copper tungstate (#2), uniaxial strain ∥ [010]: +0.5%
functional: GGA-PBE
longest distance from O to its first shell of neighbours: 2.040 Å
mean transverse strain: -0.199 %

Sr3NiSi2O8 (#15)
functional: PBE+U
net magnetic moment: 0.14 μB/atom

CaCuP (#194)
functional: LDA
density: 4.306 g/cm³
mean distance to the nearest neighbour: 2.514 Å
lattice constant a: 3.948 Å
lattice constant c: 7.690 Å
mean distance from the Ca site to its 12 nearest neighbours: 2.982 Å
measured: a = 4.055 Å (X-ray diffraction)

ilmenite lithium niobate, at 12 GPa
functional: PET-OMAD-S (machine-learned potential)
volume: 9.8 Å³/atom
measured: LiNbO3 (R-3) at ambient pressure: volume 11.26 Å³/atom (diffraction)

SnMoSe4 (P-3m1)
functional: GGA-PBE
remark: doubtful: it includes the strain energy of another functional's geometry
formation energy: -0.28 eV/atom

W2MoVS8 (#25), (010) biaxial strain, ε = -0.75%
functional: GFN1-xTB (tight binding)
calculated band gap: 0.00 eV

Zn2HfSnO6 (R3), at 16 GPa
functional: r²SCAN+rVV10
hole mass (harmonic mean over directions): 2.852 m_e

M'-type yttrium tantalate
functional: r²SCAN
density: 7.506 g/cm³
mean distance to the nearest neighbour: 1.979 Å
lattice constant a: 5.121 Å
lattice constant b: 5.466 Å
lattice constant c: 5.311 Å
β of the conventional cell: 96.45 °
measured: a = 5.11, c = 5.292 Å (XRD, on the paper's own axes); YTaO4 (M' monoclinic, P2/c): density 7.55 g/cm³ (lightly doped phosphor)

GaAlNP (Pmm2), -0.5% uniaxial strain along [100]
functional: TPSS
remark: doubtful: it includes the strain energy of another functional's geometry
energy relative to the unstrained cell: -0.030 meV/atom

Li6ZnO4 (#137)
functional: LDA+U
hole mass (harmonic mean over directions): 1.718 m_e

HfZrTi2O8 (C222), +1.2% uniaxial strain along [001]
functional: GGA-PBEsol
lattice constant a: 5.462 Å
lattice constant b: 10.04 Å
lattice constant c: 5.561 Å
density: 5.371 g/cm³
mean distance to the nearest neighbour: 1.979 Å
shortest distance from Zr to its first shell of neighbours: 2.029 Å

Fe5Pt3Ni4 (#6), (001) biaxial strain, ε = -1.2%
functional: MACE-MPA-0 (machine-learned potential)
volume: 12.6 Å³/atom